With r²SCAN, we obtain for Ti3Ga2N2 in P-3m1 a volume of 12 Å³ per atom.
With r²SCAN, we obtain for La2LuAlSi2O10 in P-1 a formation energy of -3.5 eV per atom.
Calculations on Cs₂B₃C₁₃ in Cmmm, no. 65 with r²SCAN yield a magnetic moment of 0.0 μB per atom.
Calculations on SrTl₂Te₂ in P-3m1, no. 164 with optB86b-vdW yield a volume of 38 Å³ per atom.
With HSE, we obtain for Na₃MoO₅H in Pnma, no. 62 a magnetic moment of 0.0 μB per atom.
With optB86b-vdW, we obtain for PbBi2O4 in Cmcm a volume of 18 Å³ per atom.
Calculations on HoS in Fm-3m with HSE yield a density of 8.04 g/cm³ and an energy above competing phases of -26 meV/atom.
Calculations on KPtP in Pnma with GGA-PBEsol yield a volume of 22 Å³ per atom.
With r²SCAN, we obtain for CdIn2GeN4 in I-42m a magnetic moment of 0.0 μB per atom.
Calculations on ScGe₄Te₂ in P-3m1, no. 164 with r²SCAN yield a volume of 27 Å³ per atom.
Calculations on EuAg23MgRh7F48 in P1 with r²SCAN (remark: the magnetic order is undecided) yield a magnetic moment of 0.1 μB per atom.
Calculations on Zr3NbAl2 in P-3m1 with r²SCAN yield a shear modulus of 61 GPa and a Young's modulus of 157 GPa.
Calculations on In7Ga5O18 in Cm with r²SCAN yield a shear modulus of 56 GPa and a Young's modulus of 148 GPa.
With r²SCAN, we obtain for Ir24Zn13Si11 in P-3m1 a volume of 13 Å³ per atom.
With G₀W₀@r²SCAN, we obtain for AlBa₃O₃NHF in Pnma, no. 62 a theoretical excess of the least direct gap over the band gap by G0W0, before the exciton of 0.00 eV.
With r²SCAN, we obtain for CuLi₇F₈ in Fm-3m, no. 225 a hole self-trapping energy of 1.96 eV and a depth of the self-trapped hole's level of 3.85 eV.
Calculations on Al₁₀MgLi₈O₂₀ in P-1, no. 2 with HSE yield a theoretical band gap of 8.2 eV.
With r²SCAN, we obtain for a (10-1)-oriented surface of RhAl₃O₆ in Pc, no. 7 (remark: may be polar) a surface energy of 1.8 J/m².
Calculations on NbCsSe₂ in P6₃/mmc, no. 194 with r²SCAN+rVV10 yield a shear modulus of 41 GPa and a Young's modulus of 101 GPa.
With r²SCAN, we obtain for Rh₆NdSb₄ in P-6m2, no. 187 a bulk modulus of 166 GPa.
Calculations on YLi₃N₂ in P-3m1, no. 164 with r²SCAN yield a shear modulus of 98 GPa and a Young's modulus of 229 GPa.
Calculations on AgNiO2 in Cm with r²SCAN (remark: the magnetic order is undecided) yield a largest atomic moment of 1.21 μB, a magnetisation of 0.11 T, a size of the spin polarisation at Fermi level of 85 % and a lead of parallel spins over the best other order of 0.0 meV per magnetic atom. Experimentally, AgNiO2 (2H delafossite, charge-ordered tripled cell, P6322) has an ordered moment of 1.552 μB (for Ni, 4 K, neutron powder diffraction).
With GGA-PBEsol, we obtain for Ti₂MgO₄ in Cmcm, no. 63 a formation energy of -2.9 eV per atom.
Calculations on calcium-ferrite-type CaGa2O4 in Pnma with r²SCAN yield a density of 5.63 g/cm³, an energy above competing phases of 8 meV/atom and a cohesive energy of 5.18 eV/atom.
With r²SCAN+rVV10, we obtain for HgSr₂Na₂Po₂Te in R-3m, no. 166 a density of 6.04 g/cm³, an energy above competing phases of 60 meV/atom and a cohesive energy of 3.03 eV/atom.
With r²SCAN, we obtain for ZrTiN2 in P63/mmc a volume of 11 Å³ per atom.
With r²SCAN+rVV10, we obtain for KSc2Ta2N5 in R-3m a volume of 12 Å³ per atom.
Calculations on TaSmON₂ in Pmn2₁, no. 31 with r²SCAN yield a bulk modulus of 214 GPa.
Calculations on Zn₄CuBa₄Cs₂Ge₄Si₂₅ in I-4, no. 82 with r²SCAN yield a formation energy of -0.2 eV per atom.
With r²SCAN, we obtain for Hf₃Sc₄O₁₂ in P1, no. 1 a volume of 12 Å³ per atom.
Calculations on Ba3Ag2O5 in Immm with r²SCAN yield a magnetic moment of 0.0 μB per atom.
With r²SCAN, we obtain for a native O interstitial (Oᵢ) in Fe₃LaBa₂O₈ in P4/mmm, no. 123 a binding energy of one added O atom of 1.01 eV, a volume that one added O atom takes up of -2.1 Å³, a change of the cell's net moment with one O atom added of 0.00 μB and a size of the change of volume on adding one O atom of 2.1 Å³.